First-principles data

trigonal Nb2C (No. 164) by DFT (PBEsol) (remark: doubtful) => c-axis Drude plasma frequency 3.343 eV
WC-type NbN by DFT (PBEsol) (remark: doubtful) => c-axis Drude plasma frequency 1.471 eV; vs observed: NbN (Fm-3m): plasma energy 8.89 eV (film, Drude-Lorentz fit to a published dielectric function)
A7 Sb, (0001) plane strained biaxially by +2%, remaining dimensions unchanged by DFT (PBEsol) => c-axis Drude plasma frequency 1.976 eV, ρλ along the c-axis 99.23 10⁻¹⁶ Ω m², strain energy Es 9.249 meV atom⁻¹, mean in-plane stress (negative in compression) 2.395 GPa
hexagonal TiMoN2 (No. 187) by DFT (PBEsol) (remark: doubtful) => c-axis Drude plasma frequency 1.411 eV